Calculated properties

Formula & Space group & System & Method & Result & experiment \\
\hline
ZnInGaSe4 (zinc indium gallium selenide) & I-4 & - & DFT-LDA & m_e* 0.10 mₑ & - \\
Ru-Ag-Pt compound RuAgPt2 & P3m1 & - & SevenNet-0 (machine-learned potential) & lowest zone-center optical phonon frequency (negative if imaginary) 25.56 cm-1 & - \\
half-Heusler lithium zinc arsenide & F-43m & biaxial ε_∥ = -3%, (001) plane & GW (G0W0 from PBEsol) & calculated minimum direct band gap 1.548 eV & unstrained LiZnAs (F-43m): band gap = 1.51 eV \\
Pt-Cu compound PtCu & P-6m2 & - & LDA (VWN) & average electron speed at the Fermi level 7.314 10⁵ m/s; free-carrier plasma energy averaged over all directions 6.956 eV; basal-plane Drude plasma energy ħω_p 7.682 eV; free-carrier plasma energy in the c direction 5.209 eV; directionally averaged resistivity–mean free path product 8.024 10⁻¹⁶ Ω m²; bulk resistivity × MFP, basal plane 6.820 10⁻¹⁶ Ω m² & - \\
W2GeSi & P-6m2 & - & r2SCAN meta-GGA & bulk modulus 221 GPa & - \\
Pt-Cu compound Pt2Cu & P-3m1 & - & DFT-LDA & near-Fermi-level density of states (DOS, window half-width ≈ 0.2 eV) 0.957 states/eV per atom; average electron speed at the Fermi level 4.720 10⁵ m/s; free-carrier plasma energy averaged over all directions 7.715 eV; basal-plane Drude plasma energy ħω_p 8.247 eV; free-carrier plasma energy in the c direction 6.522 eV; directionally averaged resistivity–mean free path product 5.422 10⁻¹⁶ Ω m² & - \\
WZrTi2N2 (tungsten zirconium titanium nitride) & Amm2 & - & DFT (PBEsol) & lowest zone-center optical phonon frequency (negative if imaginary) -53.81 cm-1 & - \\
chalcopyrite AgAlSe2 & I-42d & - & PET-OMAD-S (machine-learned potential) & volume 24.1 A^3/atom & volume = 23.83 Å³/atom (diffraction) \\